crystal  symmetry  system  method  remark  result  experiment
SnGe  Imm2  (010) surface plane, 14.4 Å film, hydrogen-capped  PBEsol  -  calculated energy band gap 0.00 eV  -
rocksalt AgCl  Fm-3m  (001) surface plane, 14.0 Å film  PBE  -  avg. NN distance rNN 2.784 Å; extent of the slab's atomic coordinates along the surface normal 11.39 Å; smallest interatomic separation 2.756 Å  -
InN  -  (11-20) surface plane, 7.1 Å film  PBEsol  -  calculated minimum direct energy gap 0.618 eV  bulk InN (P63mc): band gap = 0.7 eV (photoluminescence)
ZnTe  -  (110) surface plane, 4.4 Å film  PBE+D3(BJ)  -  IP 5.42 eV  ionisation energy = 5.76 eV ((110) face)
TiGeSi2C2Sn2  P3m1  -  PBE  -  cell volume per atom 18.9 Å³/atom  -
ScAlO3  R3c  -  PBEsol  doubtful: it includes the strain energy of another functional's geometry  E_f -3.33 eV per atom  -
CsCl-type HfRu  -  -  r²SCAN  doubtful: it includes the strain energy of another functional's geometry  E_f -0.86 eV per atom  formation enthalpy = -184 kJ/mol (by calorimetry)
In2AlGaO6  R3  -  LDA  -  electron band mass 0.23 m0  -
PtPBr  P3m1  2D slab, 2 layers  LDA  doubtful  electron affinity χ 4.80 eV  -
Cd2SeTe  R3m  -  PBE+D4  -  calculated HOMO-LUMO energy gap ΔEHL 0.164 eV  -
Sb3V3N8  R3  Ge dopant on a N site (Ge_N) (next to 3 V), 1 in 16  PBEsol  doubtful: it includes the strain energy of another functional's geometry  ΔE_sub 2.18 eV  -
KBiS2  R-3m  -  r²SCAN  -  cell volume per atom 27.3 Å³/atom  volume = 27.18 Å³/atom (293 K, diffraction)